Computed values

Within GFN1-xTB (tight binding), InGaAlP3 in Imm2 is found to have a volume of 23.1 Å^3/atom.
Within PET-OMAD-S (machine-learned potential), Rh3Cu intermetallic in No. 187 is found to have a bulk modulus of 249 GPa.
Ni3SnIn2 intermetallic in No. 187 was studied in MACE-MPA-0 (machine-learned potential), where its volume equals 17.5 Å^3/atom.
Within GGA-PBEsol, antifluorite Na2Se in No. 225 is found to have a volume of 26.0 Å^3/atom. When it is measured, the volume is 26.31 Å³/atom (diffraction).
Within PBEsol+D3(BJ), β-Mg2Si (under biaxial strain of -2.25% in the (001) plane) is found to have a wavenumber of the lowest-lying optical phonon at the Brillouin zone centre (negative if imaginary) of 284.5 cm-1.
Within GGA-PBEsol, cubic Laves phase Al2Lu is found to have a room-temperature resistivity of 25.1 μΩ·cm.
Within HSE06@PBE, cubic F2Sr (ε_biax = -2.4% in the (001) plane, all other strains zero) is found to have a computed energy band gap of 9.31 eV.
Within GGA-PBE, cubic CZr (pressurized to 8 GPa) is found to have a volume of 12.6 Å^3/atom. In the lab, CZr (Fm-3m) at ambient pressure shows a volume of 12.98 Å³/atom (298 K, diffraction).